First-principles data

* 1T-PtS2 (space group P-3m1), -1.5% biaxial strain in the (10-10) plane: optB88-vdW (remark: without LO-TO splitting) highest zone-center phonon frequency 333 cm⁻¹ [experimental value: PtS2 (P-3m1): highest zone-centre phonon 343 cm⁻¹ (film, Raman)]
* In4Al2AsPSb4 (space group C2), at 1 gigapascals: HSE06 hybrid DFT volume 29.6 Å³ per atom